Calculated properties

formula & space group & theory & volume [Å3/atom] & observed \\
\hline
Cu$_{5}$S$_{4}$ & No. 121 & r2SCAN meta-GGA & 16.4 & - \\
Fe$_{3}$CoNi$_{6}$ & No. 11 & r2SCAN meta-GGA & 10.9 & - \\
Y$_{2}$Cu$_{3}$ & No. 63 & r2SCAN meta-GGA & 19.6 & - \\
Cd2SiO4 & Fddd & r2SCAN meta-GGA & 12.5 & - \\
Li$_{2}$PoBr$_{6}$ & No. 162 & r²SCAN+rVV10 & 28.0 & - \\
auric iodide & No. 14 & r²SCAN+rVV10 & 38.1 & - \\
Y$_{16}$Hf$_{15}$TiO$_{56}$ & No. 166 & r2SCAN meta-GGA & 12.9 & - \\
ZrBe$_{16}$Ge$_{7}$Si$_{8}$P$_{32}$ & No. 82 & r²SCANh & 17.2 & - \\
PtIn$_{6}$Ge$_{2}$O$_{9}$ & No. 225 & r2SCAN meta-GGA & 14.3 & volume = 14.14 Å³/atom (293 K, diffraction) \\
Ba$_{3}$SrNb$_{2}$O$_{9}$ & No. 176 & r2SCAN meta-GGA & 16.5 & volume = 16.36 Å³/atom (diffraction) \\
Ti$_{7}$In$_{3}$ & No. 12 & r2SCAN meta-GGA & 18.5 & - \\
Ca3PbS4 & Pmmm & r²SCAN+rVV10 & 23.8 & - \\
magnesium metavanadate & No. 12 & HSEsol & 12.8 & volume = 11.28 Å³/atom (diffraction) \\
CaTiN$_{2}$ & No. 129 & r2SCAN meta-GGA & 13.4 & CaTiN2 (Pmmn): volume = 13.41 Å³/atom (293 K, diffraction) \\
hexagonal GeSb4Te7 & P-3m1 & r²SCAN+D4 & 31.9 & - \\
dicerium tritelluride & No. 62 & r2SCAN meta-GGA & 33.9 & - \\
MgPd$_{3}$ & No. 139 & r2SCAN meta-GGA & 15.2 & - \\
AcMg$_{6}$Zn$_{4}$ & No. 187 & r2SCAN meta-GGA & 21.0 & - \\
Zr$_{3}$Ga$_{3}$Al & No. 63 & r2SCAN meta-GGA & 18.9 & - \\
MgZr$_{3}$N$_{4}$ & No. 139 & DFT (PBEsol) & 11.5 & - \\
TiVIr$_{2}$ & No. 63 & r2SCAN meta-GGA & 14.3 & - \\
YCu$_{16}$In$_{7}$Al$_{8}$Se$_{16}$S$_{16}$ & No. 1 & r²SCANh & 21.4 & - \\
Ba$_{16}$Sn$_{7}$SiS$_{32}$ & No. 1 & r²SCAN+rVV10 & 28.5 & - \\
Rh2CuZn3 & Cmmm & r2SCAN meta-GGA & 13.1 & - \\
ScW24Mo7 & Fm-3m & r2SCAN meta-GGA & 15.9 & - \\
Nd$_{5}$Ge$_{3}$C & No. 193 & r2SCAN meta-GGA & 25.5 & - \\
LaMg$_{2}$ & No. 194 & r2SCAN meta-GGA & 28.3 & LaMg2 (Fd-3m): volume = 28.14 Å³/atom (diffraction) \\
Ta$_{11}$VN$_{12}$ & No. 155 & r2SCAN meta-GGA & 10.6 & - \\
BiAuMo$_{2}$O$_{8}$ & No. 12 & r²SCAN+rVV10 & 13.2 & - \\
Lu$_{5}$Ga$_{3}$ & No. 193 & r2SCAN meta-GGA & 23.8 & - \\
AgAu$_{7}$ & No. 225 & r²SCAN+rVV10 & 17.2 & - \\
Ta$_{3}$Pd$_{2}$ & No. 139 & r2SCAN meta-GGA & 16.7 & - \\